Simulation summary

TiWN2 (P4/mmm) by DFT (PBE) => atomic volume 10.0 Å³ per atom
Ni3Cu3Sn2 (Pm), +3% biaxial strain in the (001) plane by DFT (PBE) => distance from Sn to its farthest first-shell neighbor 2.847 angstrom, lattice strain Δd/d$_{0}$ of the (001) planes -2.732 %
gamma-silicon nitride by HSE06@PBE => calculated band gap 4.67 eV; vs lab value: band gap 4.8 eV (cubic spinel, powder, soft X-ray absorption and emission spectroscopy)
ordered Hf$_{0.5}$Ti$_{0.5}$Si$_{2}$ (F222) by DFT (PBE) => N(E) within ~0.2 eV of E$_{F}$ 0.353 states/eV per atom
ordered ZrS$_{0.5}$Se$_{1.5}$, two-dimensional crystal by DFT (PBE) => valence band maximum below the vacuum level 6.38 eV
ordered Cs$_{2}$Sn$_{0.5}$Ge$_{0.5}$Br$_{6}$ (R-3m) by DFT (PBEsol) => atomic volume 34.4 Å³ per atom
Si$_{4}$C$_{3}$Ge (Amm2) by DFT (PBEsol) => N(E) within ~0.2 eV of E$_{F}$ 0.106 states/eV per atom
Nb$_{3}$W$_{3}$C$_{5}$ (Cm), (001) plane strained biaxially by +1.6% by SevenNet-l3i5 (machine-learned potential) => atomic volume 11.9 Å³ per atom
ScTaCO (P-6m2) by TPSS (remark: doubtful: it includes the strain energy of another functional's geometry) => ΔE$_{f}$ -1.56 eV/atom
CsK$_{2}$ScV$_{2}$O$_{8}$ (P-3m1), under uniaxial strain of -3% in the [11-20] direction by DFT (PBE) => average strain perpendicular to the loading direction 0.882 %
C15 NbCr$_{2}$ (Fd-3m), (001) plane strained biaxially by +3% by SevenNet-l3i5 (machine-learned potential) => total energy per atom referenced to zero strain 16.95 meV per atom, mean biaxial stress (tension positive) 6.321 GPa
ordered GaTe$_{0.5}$Se$_{0.5}$ (P-3m1), P-3m1 chemical order, 10% hetero-pairs by PBE+D3(BJ) => atomic volume 27.2 Å³ per atom
Ba$_{4}$SbNbS$_{8}$ (C2/m), +2.4% uniaxial deformation along [010], cell otherwise fixed by DFT (PBE) (remark: doubtful: the k-mesh, or the interpolation on it, may be too coarse) => average nearest-neighbor distance 2.697 angstrom, minimum first-shell distance around Ba 3.019 angstrom, distance from Ba to its farthest first-shell neighbor 3.781 angstrom
wurtzite indium antimonide, (0001) plane strained biaxially by -1.5% by PET-OMAD-S+D3(BJ) (machine-learned potential) (remark: without LO-TO splitting) => top zone-centre optical mode 187 cm-1; vs lab value: unstrained InSb (zincblende, F-43m): highest zone-centre phonon 179.6 cm⁻¹ (300 K, polarized micro-Raman)
MnCoNi$_{6}$ (Pmm2), under uniaxial strain of +3% in the [001] direction by MEAM (force field) => atomic volume 11.3 Å³ per atom
VNbO$_{4}$ (P2$_{1}$), spin-unpolarized by AM05 (remark: doubtful) => energy relative to the solution obtained from ferromagnetic initial spins 195.1 meV per V atom
cubic perovskite cesium germanium bromide by DFT (PBE) => harmonic average of the effective mass of holes over crystal directions 0.077 m_e
Ti$_{3}$VO$_{8}$ (C2/m), (100) plane strained biaxially by -1.5% by DFT (PBEsol) => net magnetization 0.08 Bohr magnetons per atom
ordered NbSnS$_{3}$Te$_{0.5}$Se$_{0.5}$ (P3m1) by rVV10 => ΔE$_{f}$ -0.65 eV/atom
Al4Sb3Bi (P-4m2) by PBE+D4 => B$_{0}$ 51 GPa
Ag$_{2}$CuAl (P3m1), under 5 GPa pressure by DFT (PBE) (remark: doubtful) => mean Fermi velocity ⟨v$_{F}$⟩ 9.257 10⁵ m/s
MoSSe (P-6m2), +0.75% biaxial strain in the (0001) plane by PBE+D3(BJ) => lowest Γ-point phonon frequency excluding acoustic modes (imaginary reported as negative) 33.40 cm-1
In$_{5}$ScN$_{6}$ (P31m) by PET-OMat-S (machine-learned potential) => ΔE$_{f}$ -0.25 eV/atom
HfWS5 (I4mm), at 3 GPa by DFT (PBE) => atomic volume 32.9 Å³ per atom